When TaTiSi3C5 (space group Cm) (under uniaxial strain of -2% in the [001] direction) is calculated with GGA-PBEsol, the volume is 11 Å³/atom.
When Y2CuAgO4 (space group P-6m2) is calculated with r²SCAN, the elastic constant C33 is 278.4 GPa, the elastic constant C44 is 11.34 GPa and the Poisson's ratio (Hill average) is 0.375.
We ran r²SCAN on NbCo8 (space group I4/mmm) and found that its net moment is 1.3 μB/atom.
When SrCd2As2 (space group P-3m1) (+1.6% strain along the [0001] axis, no transverse cell relaxation) is calculated with SevenNet-0 (machine-learned potential) (remark: without LO-TO splitting), the top optical phonon is 148 cm-1.
We ran GGA-PBEsol on CoAg4Cu3 (space group P3m1) (+1.5% biaxial strain parallel to (10-10), zero out-of-plane strain) and found that its net moment is 0.2 μB/atom.
We ran DFT-LDA on C6H2B2Cl2O4 (space group P-1) (under an applied pressure of 6 GPa) and found that its mean electron mass is 1.14 m_e.
When In4Ga3P3As4 (space group R3m) (at 1.5 GPa) is calculated with HSE, the change in volume is -2.395 %.
When Ag2MgSiO4 (space group I-4) (under an applied pressure of 2 GPa) is calculated with PET-MAD-S 1.6 (machine-learned potential), the volume is 13 Å³/atom.
When RbK4CuSb2 (space group R-3m) is calculated with GGA-PBEsol, the volume is 35 Å³/atom.
We ran r2SCAN+D3(BJ) on Pt5PdS12 (space group C2/m) and found that its lattice constant a is 6.120 Å, its lattice constant b is 10.60 Å, its lattice constant c is 10.79 Å, its density is 7.087 g/cm³, its mean distance to the nearest neighbour is 2.384 Å and its β of the conventional cell is 100.9 °.
We ran PET-OMAD-S (machine-learned potential) on Sc4ZrCd5 (space group P4/mmm) (lattice parameters set to Sc4ZrZn5 values) and found that its elastic constant C44 is 94.03 GPa and its Poisson's ratio (Hill average) is 0.370.
We ran PET-OMAD-S (machine-learned potential) on InGaS3 (space group P61) and found that its volume is 23 Å³/atom.
We ran SCAN+rVV10 on La2MnPd3P4 (space group P-4m2) (remark: not the ground state) and found that its volume is 18 Å³/atom.
When HgPbZn8Se6Te4 (space group C2) is calculated with PET-OMat-S (machine-learned potential), the lowest optical phonon at the zone centre (negative if imaginary) is 17.74 cm⁻¹.
When C4H3F2N (space group Pbca) is calculated with r2SCAN+D3(BJ) (remark: doubtful), the volume is 10 Å³/atom. Measurements on it find a volume of 10.40 Å³/atom (120 K, diffraction).
When AlYMg2 (space group Fm-3m) is calculated with HSE, the density of states within about 0.2 eV of the Fermi level is 0.320 states/eV per atom and the mean Fermi velocity is 7.514 10⁵ m/s.
When CN2OS2 (space group P212121) is calculated with HSE06+D3(BJ), the onset of strong absorption (10 per μm) is 3.553 eV, the reflectance at 589 nm is 11.05 %, the refractive index at 589 nm is 1.996, the extinction coefficient at 589 nm is 0.000, the refractive index at 193 nm is 2.457 and the extinction coefficient at 193 nm is 0.253.
We ran MACE-MPA-0 (machine-learned potential) on Pb2LaTaO6 (space group C2/m) and found that its energy of formation is -2.5 eV/atom.
We ran SevenNet-l3i5 (machine-learned potential) on SrAg2BiF8 (space group P-1) (remark: without LO-TO splitting) and found that its top optical phonon is 352 cm-1.
We ran DFT-LDA on Au5Zn4Ge (space group P4/mmm) and found that its density of states within about 0.2 eV of the Fermi level is 0.227 states/eV per atom.
When chalcopyrite CuAlS2 (under biaxial strain of -1% in the (110) plane) is calculated with HSE, the theoretical band gap is 3.1 eV. Experimentally, unstrained CuAlS2 (chalcopyrite, I-42d) has a band gap of 3.5 eV (direct).
We ran GGA-PBEsol on fct FePt (under an applied pressure of 4 GPa) and found that its lattice constant a is 2.669 Å, its lattice constant c is 3.699 Å, its density is 15.81 g/cm³, its mean distance to the nearest neighbour is 2.642 Å, its shortest distance from Fe to its first shell of neighbours is 2.642 Å and its longest distance from Fe to its first shell of neighbours is 2.669 Å. Experimentally, FePt (P4/mmm) at ambient pressure has a = 2.722, c = 3.7 Å (diffraction). Experimentally, FePt (tetraferroplatinum, P4/mmm) at ambient pressure has a density of 15.07 g/cm³.
When Sn2BiPSe5 (space group Cmc21) is calculated with GGA-PBEsol, the volume is 27 Å³/atom.
We ran GGA-PBEsol on ordered TiGa0.75Al0.25 (space group Pmm2) and found that its bulk modulus is 126 GPa.
We ran r2SCAN-L on Zr4AlSiC2 (space group P-6m2) and found that its energy of formation is -0.8 eV/atom.
We ran GGA-PBEsol on HfVMo2N4 (space group P3m1) (under biaxial strain of +1% in the (0001) plane) and found that its volume is 10 Å³/atom.
We ran r2SCAN+D3(BJ) on S (space group C2/m) (under an applied pressure of 8 GPa) and found that its longest distance from S to its first shell of neighbours is 1.862 Å and its change in volume is -22.06 %.
We ran GGA-PBEsol on K4Mg4As2BiSb (space group I4mm) and found that its volume is 29 Å³/atom.
We ran MS-PBEl on Mg3HfTi2Ag6 (space group Cmmm) (under uniaxial strain of +2% in the [100] direction) and found that its density of states within about 0.4 eV of the Fermi level is 0.590 states/eV per atom, its spin polarisation near the Fermi level is 14.93 % and its largest spin moment on one atom is 0.969 μB.
We ran optPBE-vdW on Pd2In (space group Pnma) and found that its density of states within about 0.4 eV of the Fermi level is 0.400 states/eV per atom.
When Pb4CdS3Se2 (space group I4/mmm) is calculated with evGW0@r2SCAN, the theoretical band gap is 1.0 eV.
We ran MS2 on Cu2PbAs2 (space group I-42d) and found that its density of states within about 0.2 eV of the Fermi level is 0.333 states/eV per atom.